In the lab, Ga2Te5 (I4/m) shows a smallest direct gap of 1.36 eV (film, optical absorption corrected for scattering). We ran r²SCAN+rVV10 on gallium telluride (Ga₂Te₅) (I4/m) and found that its calculated band-gap energy is 1.18 eV.